Calculated properties

Compound, Space group, Case, Method, Remark, Result, measured
monoclinic ScAlSi2O7, "C2, No. 5", -1.5% (100) biaxial strain, GGA-PBE, -, reciprocal of the direction-averaged inverse hole effective mass 2.286 m0; energy relative to the unstrained structure 4.078 meV atom⁻¹; mean in-plane stress (negative in compression) -3.780 GPa, -
monoclinic Ga5PAs3Sb, "Cm, No. 8", -, GFN1-xTB (tight binding), without LO-TO splitting, highest-frequency Γ mode without LO–TO splitting 299 cm-1, -
half-Heusler MgCuBi, "F-43m, No. 216", +1.5% (110) biaxial strain, r²SCAN, -, cell volume per atom 21.9 Å³ per atom, -
orthorhombic W2Nb, "Fmmm, No. 69", -, GGA-PBE, -, density ρ 15.29 g/cm3; nearest-neighbor distance averaged over all atoms 2.750 Å; length of lattice vector a 3.209 Å; lattice parameter b 4.551 Å; unit-cell edge length c 13.70 Å; ⟨d⟩ from the Nb site to its 8 NNs 2.802 Å, -
CdI2, -, "2D form, +2% in-plane biaxial strain", GGA-PBE, -, energy relative to the unstrained structure 4.002 meV atom⁻¹; mean normal membrane stress (tension positive) 0.587 N/m, -
Sr2HfTiO6, P4/mmm, at 2.5 GPa, GGA-PBEsol, -, cell volume per atom 12.7 Å³ per atom, -
orthorhombic MoZr2TiSi8, "Amm2, No. 38", sheared by +1.2% between the [100] and [001] axes, r²SCAN, -, nearest-neighbor distance averaged over all atoms 2.520 Å; shortest Si–X distance (X in the first shell) 2.370 Å; longest Si–neighbour distance in the first coordination sphere 3.149 Å, -
cubic CeTe, "Fm-3m, No. 225", -0.75% (001) biaxial strain, GGA-PBE, -, net spin moment 0.47 Bohr magnetons per atom, -
tetragonal Ta2Co, "I4/mcm, No. 140", -2% (001) biaxial strain, EAM (force field), -, cell volume per atom 15.5 Å³ per atom, unstrained Ta2Co (I4/mcm): volume 15.49 Å³/atom (diffraction)
monoclinic VNbSi4, "C2/m, No. 12", -, r²SCAN, -, cell volume per atom 13.6 Å³ per atom, -
MnSe, F-43m, spins alternating (001) planes, r²SCAN, -, net spin moment 0.00 Bohr magnetons per atom, -
TaNbC2, P-6m2, +1.5% biaxial strain in the (10-10) plane, GGA-PBEsol, -, cell volume per atom 11.5 Å³ per atom, -
tetragonal GeSb2S4, "I-4m2, No. 119", with the lattice vectors of GeSb2Se4, RPBE, -, calculated VBM–CBM gap 0.15 eV, -
orthorhombic WIr3O8, "Cmmm, No. 65", -, MACE-MPA-0 (machine-learned potential), -, G_Hill 74.93 GPa; modulus of elasticity (Hill average) 204.2 GPa, -
triclinic RbKAs2F12, "P-1, No. 2", -, GGA-PBEsol, without LO-TO splitting, highest-frequency Γ mode without LO–TO splitting 706 cm-1, -
trigonal MgCd4ZnS6, "P3m1, No. 156", -2.4% (10-10) biaxial strain, PET-MAD-S 1.6 (machine-learned potential), -, energy relative to the unstrained structure 7.014 meV atom⁻¹; mean in-plane stress (negative in compression) -1.966 GPa, -